Compound  Symmetry  System  Method  Result  observed
ordered BaS0.25Se0.75  Cmmm, no. 65  biaxial ε∥ = +1.2%, (100) plane  r2SCAN meta-GGA  lattice parameter a 9.245 Å; unit cell dimension b 13.34 Å; cell parameter along the c axis 4.717 Å; mass density 4.671 g cm⁻³; average distance from each atom to its closest neighbor 3.293 Å; minimum distance from Ba to its nearest neighbors 3.268 Å  -
AlB3Sb3As  Pm, no. 6  -  r2SCAN meta-GGA  lattice parameter a 6.274 Å; unit cell dimension b 3.741 Å; cell parameter along the c axis 6.635 Å; mass density 5.327 g cm⁻³; average distance from each atom to its closest neighbor 2.253 Å; interaxial angle β in the conventional cell 90.18 deg  -
CoSb2-type IrN2  -  biaxial ε∥ = -2.4%, (010) plane  HSE06 hybrid DFT  lattice parameter a 4.687 Å; unit cell dimension b 4.907 Å; cell parameter along the c axis 4.726 Å; mass density 14.15 g cm⁻³; average distance from each atom to its closest neighbor 1.601 Å; minimum distance from N to its nearest neighbors 1.403 Å  -
CoFBr  P2_1/m, no. 11  -  r²SCAN+rVV10  lattice parameter a 5.612 Å; unit cell dimension b 3.477 Å; cell parameter along the c axis 6.021 Å; mass density 4.723 g cm⁻³; average distance from each atom to its closest neighbor 2.184 Å; average distance d_avg from Co to the 3 nearest atoms 2.075 Å  -
intermetallic NbAu2Ga  Cmmm, no. 65  -  r2SCAN meta-GGA  lattice parameter a 4.206 Å; unit cell dimension b 4.213 Å; cell parameter along the c axis 7.720 Å; mass density 13.51 g cm⁻³; average distance from each atom to its closest neighbor 2.838 Å; average distance d_avg from Nb to the 12 nearest atoms 2.918 Å  -
La2HfZrN2O4  C2  -  r2SCAN meta-GGA  lattice parameter a 10.03 Å; unit cell dimension b 5.878 Å; cell parameter along the c axis 5.870 Å; mass density 7.562 g cm⁻³; average distance from each atom to its closest neighbor 2.175 Å; interaxial angle β in the conventional cell 125.7 deg  -
ordered Sc0.5In0.5N  Pmmn, no. 59  -  r2SCAN meta-GGA  lattice parameter a 3.253 Å; unit cell dimension b 4.587 Å; cell parameter along the c axis 6.435 Å; mass density 6.495 g cm⁻³; average distance from each atom to its closest neighbor 2.252 Å  -
YZnGa  P63mc  at 4 GPa  r2SCAN meta-GGA  lattice parameter a 4.327 Å; cell parameter along the c axis 7.054 Å; mass density 6.505 g cm⁻³; average distance from each atom to its closest neighbor 2.669 Å; minimum distance from Y to its nearest neighbors 2.916 Å; maximum first-shell bond length around yttrium 3.527 Å  -
ordered GaTe0.75Se0.25  P3m1, no. 156  at p = 6 GPa  r²SCAN+D3(BJ)  lattice parameter a 3.861 Å; cell parameter along the c axis 15.60 Å; mass density 6.109 g cm⁻³; average distance from each atom to its closest neighbor 2.459 Å; minimum distance from Te to its nearest neighbors 2.581 Å; maximum first-shell bond length around tellurium 2.585 Å  -
intermetallic BaIrNiGa  R3m, no. 160  -  r2SCAN meta-GGA  lattice parameter a 4.266 Å; cell parameter along the c axis 16.94 Å; mass density 8.543 g cm⁻³; average distance from each atom to its closest neighbor 2.662 Å  -
Na3Li3TePo2  Imm2, no. 44  +0.75% axial strain in the [001] direction  r2SCAN meta-GGA  lattice parameter a 4.992 Å; unit cell dimension b 14.96 Å; cell parameter along the c axis 7.124 Å; mass density 3.965 g cm⁻³; average distance from each atom to its closest neighbor 3.037 Å; minimum distance from Na to its nearest neighbors 3.029 Å  -
CuZnAs  P63mc  +1.6% biaxial strain in the (11-20) plane  r2SCAN meta-GGA  lattice parameter a 4.181 Å; cell parameter along the c axis 7.266 Å; mass density 6.245 g cm⁻³; average distance from each atom to its closest neighbor 2.426 Å; minimum distance from As to its nearest neighbors 2.414 Å; maximum first-shell bond length around arsenic 2.742 Å  -
strontium scandium indium oxide Sr2Sc3InO8  Cm, no. 8  -  HSE06 hybrid DFT  lattice parameter a 10.50 Å; unit cell dimension b 3.199 Å; cell parameter along the c axis 10.63 Å; mass density 5.146 g cm⁻³; average distance from each atom to its closest neighbor 2.150 Å; interaxial angle β in the conventional cell 90.20 deg  -
Ni2In3  P-3m1  +0.8% uniaxial strain along [11-20]  r2SCAN meta-GGA  lattice parameter a 4.372 Å; cell parameter along the c axis 5.302 Å; mass density 8.688 g cm⁻³; average distance from each atom to its closest neighbor 2.624 Å; minimum distance from Ni to its nearest neighbors 2.622 Å; maximum first-shell bond length around nickel 2.952 Å  unstrained Ni2In3 (P-3m1): a = 4.39 Å (experimental value quoted from a crystallographic compilation)
NiO  R-3m  -  DFT (PBEsol)  lattice parameter a 2.923 Å; cell parameter along the c axis 7.088 Å; mass density 7.095 g cm⁻³; average distance from each atom to its closest neighbor 2.060 Å  a = 4.18 Å (NaCl type, rhombohedrally distorted), density = 6.79 g/cm³ (trigonal, 296 K, X-ray density)
intermetallic VGa  Cmcm, no. 63  biaxial ε∥ = -1.5%, (001) plane  r2SCAN meta-GGA  lattice parameter a 2.653 Å; unit cell dimension b 9.892 Å; cell parameter along the c axis 4.178 Å; mass density 7.311 g cm⁻³; average distance from each atom to its closest neighbor 2.500 Å; minimum distance from V to its nearest neighbors 2.500 Å  -
beryllium cadmium telluride Be5CdTe6  P31m, no. 157  -  r2SCAN meta-GGA  lattice parameter a 7.086 Å; cell parameter along the c axis 6.741 Å; mass density 5.229 g cm⁻³; average distance from each atom to its closest neighbor 2.477 Å; average distance d_avg from Be to the 4 nearest atoms 2.466 Å  -
cesium rubidium bismuth fluoride CsRb2BiF6  R3, no. 146  biaxial ε∥ = -1%, (0001) plane  r2SCAN meta-GGA  lattice parameter a 6.878 Å; cell parameter along the c axis 17.05 Å; mass density 4.469 g cm⁻³; average distance from each atom to its closest neighbor 2.425 Å; minimum distance from F to its nearest neighbors 2.207 Å; maximum first-shell bond length around fluorine 2.329 Å  -
GeSiC  Imm2, no. 44  -3% axial strain in the [100] direction  r2SCAN meta-GGA  lattice parameter a 3.291 Å; unit cell dimension b 3.436 Å; cell parameter along the c axis 14.87 Å; mass density 4.455 g cm⁻³; average distance from each atom to its closest neighbor 2.028 Å; minimum distance from C to its nearest neighbors 1.943 Å  -
yttrium tungsten nitride YWN3  R3c, no. 161  -  r2SCAN meta-GGA  lattice parameter a 5.544 Å; cell parameter along the c axis 13.78 Å; mass density 8.552 g cm⁻³; average distance from each atom to its closest neighbor 1.971 Å; minimum distance from W to its nearest neighbors 1.875 Å; maximum first-shell bond length around tungsten 1.875 Å  -
Al3NPAs  Imm2  at 7.5 GPa  r2SCAN meta-GGA  lattice parameter a 3.620 Å; unit cell dimension b 3.623 Å; cell parameter along the c axis 14.66 Å; mass density 3.468 g cm⁻³; average distance from each atom to its closest neighbor 2.137 Å; minimum distance from As to its nearest neighbors 2.335 Å  -
intermetallic Ba2MgBi2  Cmc2_1, no. 36  -  r2SCAN meta-GGA  lattice parameter a 5.013 Å; unit cell dimension b 18.75 Å; cell parameter along the c axis 8.641 Å; mass density 5.863 g cm⁻³; average distance from each atom to its closest neighbor 3.201 Å  -
W3VSi2C6  P3m1, no. 156  at p = 10 GPa  r2SCAN meta-GGA  lattice parameter a 3.065 Å; cell parameter along the c axis 16.66 Å; mass density 8.955 g cm⁻³; average distance from each atom to its closest neighbor 1.919 Å; minimum distance from Si to its nearest neighbors 1.852 Å; maximum first-shell bond length around silicon 1.921 Å  -
SrClBr  R-3m, no. 166  -  r2SCAN meta-GGA  lattice parameter a 5.067 Å; cell parameter along the c axis 25.30 Å; mass density 3.595 g cm⁻³; average distance from each atom to its closest neighbor 3.027 Å; minimum distance from Cl to its nearest neighbors 2.971 Å; maximum first-shell bond length around chlorine 3.086 Å  -
SrW2O6  C2/m  -1.5% biaxial strain in the (001) plane  HSE06 hybrid DFT  lattice parameter a 4.999 Å; unit cell dimension b 8.671 Å; cell parameter along the c axis 5.722 Å; mass density 7.402 g cm⁻³; average distance from each atom to its closest neighbor 1.957 Å; minimum distance from O to its nearest neighbors 1.867 Å  -
GeIBr2  C2/m, no. 12  -  HSE06+D3  lattice parameter a 7.236 Å; unit cell dimension b 12.02 Å; cell parameter along the c axis 8.204 Å; mass density 3.550 g cm⁻³; average distance from each atom to its closest neighbor 2.345 Å; interaxial angle β in the conventional cell 109.6 deg  -
Cu6SnWSe4S4  Imm2, no. 44  biaxial ε∥ = +2.4%, (010) plane  HSE06 hybrid DFT  lattice parameter a 8.048 Å; unit cell dimension b 7.749 Å; cell parameter along the c axis 11.41 Å; mass density 5.262 g cm⁻³; average distance from each atom to its closest neighbor 2.354 Å; minimum distance from W to its nearest neighbors 2.242 Å  -
ordered Sn0.125Si0.375Ge0.5  P3m1, no. 156  at p = 1 GPa  r2SCAN meta-GGA  lattice parameter a 3.995 Å; cell parameter along the c axis 13.19 Å; mass density 4.494 g cm⁻³; average distance from each atom to its closest neighbor 2.430 Å; minimum distance from Si to its nearest neighbors 2.400 Å; maximum first-shell bond length around silicon 2.592 Å  -
intermetallic CuIn  P6/mmm, no. 191  -  r2SCAN meta-GGA  lattice parameter a 5.311 Å; cell parameter along the c axis 4.507 Å; mass density 8.071 g cm⁻³; average distance from each atom to its closest neighbor 2.679 Å  -
yttrium scandium indium nitride YScIn2N4  P2/m, no. 10  -  r2SCAN meta-GGA  lattice parameter a 5.647 Å; unit cell dimension b 3.346 Å; cell parameter along the c axis 5.792 Å; mass density 6.771 g cm⁻³; average distance from each atom to its closest neighbor 2.320 Å; interaxial angle β in the conventional cell 110.0 deg  -
ordered Hf0.5Zr0.5W2  F-43m, no. 216  -  r2SCAN meta-GGA  lattice parameter a 7.608 Å; mass density 15.16 g cm⁻³; average distance from each atom to its closest neighbor 2.844 Å  -
wurtzite AlN  P6_3mc, no. 186  -  r2SCAN meta-GGA  lattice parameter a 3.107 Å; cell parameter along the c axis 4.979 Å; mass density 3.271 g cm⁻³; average distance from each atom to its closest neighbor 1.888 Å; minimum distance from N to its nearest neighbors 1.888 Å; maximum first-shell bond length around nitrogen 1.900 Å  a = 3.112, c = 4.982 Å (300 K), density = 3.25 g/cm³ (hexagonal, 293 K)